First-principles data

## MgCd₂STe₂ [Cm, no. 8]
HSE06 results
calculated bandgap energy: 1.90 eV

## Nb-Pt compound NbPt₂ [Immm, no. 71], (001) in-plane biaxial strain of -1.6%
PBEsol results
calculated bandgap energy: 0.00 eV

## Au-Ag compound Au₅Ag [P2/m, no. 10]
HSE06 results
calculated bandgap energy: 0.00 eV

## Ca2CuAl7 [P4mm]
r²SCAN+SOC results
calculated bandgap energy: 0.00 eV

## palladium diselenide [P2₁/c, no. 14], at 3 GPa
vdW-DF3-opt2 results
calculated bandgap energy: 0.00 eV
experiment: PdSe2 (orthorhombic, Pbca): band gap 0.4 eV (polycrystal, thermal gap, p-type)

## CuNb₂S₅O [P1, no. 1], uniaxial strain ∥ [010]: +3%
HSE12s results
calculated bandgap energy: 0.00 eV

## potassium thallium chloride K₂TlCl₃ [Immm, no. 71], (100) biaxial strain, ε_∥ = +1.5%, ε_⊥ = 0
SCAN results
calculated bandgap energy: 4.35 eV

## Al₆N₅P [P31m, no. 157], (0001) in-plane biaxial strain of -1.2%
EV93 results
calculated bandgap energy: 3.62 eV

## CaZrN2 [P4/nmm]
HSE06 results
calculated bandgap energy: 2.56 eV

## tungsten titanium carbide WTi₂C₃ [Cm, no. 8], same cell size and shape as WMo₂C₃
r²SCAN results
calculated bandgap energy: 0.00 eV

## BeZn₄Se₄Te [Imm2, no. 44]
GW (G0W0 from HSE06) results
calculated bandgap energy: 2.76 eV

## pyrite-type magnesium dioxide
HSE06 results
calculated bandgap energy: 6.35 eV
experiment: MgO2 (Pa-3): optical gap 4.41 eV (nanostructure, UV-Vis absorption)

## CsLiTeBr₆ [P312, no. 149]
GW (G0W0 from HSE06) results
calculated bandgap energy: 4.59 eV

## Cs₂VI₃F [Immm, no. 71], uniaxial ε_[010] = +3%, ε_⊥ = 0
HSE06 results
calculated bandgap energy: 2.86 eV

## moncheite (platinum ditelluride), (0001) biaxial strain, ε_∥ = -2.4%, ε_⊥ = 0
v2-sregTM results
calculated bandgap energy: 0.00 eV
experiment: PtTe2 (layered 1T, P-3m1): band gap 0.5 eV (monolayer, scanning tunneling spectroscopy)

## PbHg2ZnTe4 [Pmm2]
r²SCAN+rVV10+SOC results
calculated bandgap energy: 0.24 eV

## cadmium thorium sulfide Cd₂ThS₄ [Cmmm, no. 65]
LDA results
calculated bandgap energy: 0.00 eV

## spinel MgSc2Se4 [Fd-3m]
r²SCAN0 results
calculated bandgap energy: 3.03 eV
experiment: optical gap 2.3 eV (a weak edge, below a stronger one near 2.8 eV, at 295 K, from a Tauc plot of absorption, on a powder)

## AlIn₂GaS₂Se₄ [P1, no. 1]
HSE06 results
calculated bandgap energy: 2.25 eV

## PbCdBr₂I₂ [C2/m, no. 12], +3.38% [010]/[001] shear strain
HISS results
calculated bandgap energy: 3.76 eV

## hafnium titanium nitride Hf₂TiN [P6₃/mmc, no. 194]
HSE12s results
calculated bandgap energy: 0.00 eV

## AgAuCuPSe₄ [I-4, no. 82]
SCAN0 results
calculated bandgap energy: 1.88 eV

## MgZn₅S₄Se₂ [P3m1, no. 156], (0001) in-plane biaxial strain of -2%
optPBE-vdW results
calculated bandgap energy: 1.47 eV

## silver bromide AgBr₃ [R-3m, no. 166]
r²SCAN0 results
calculated bandgap energy: 2.34 eV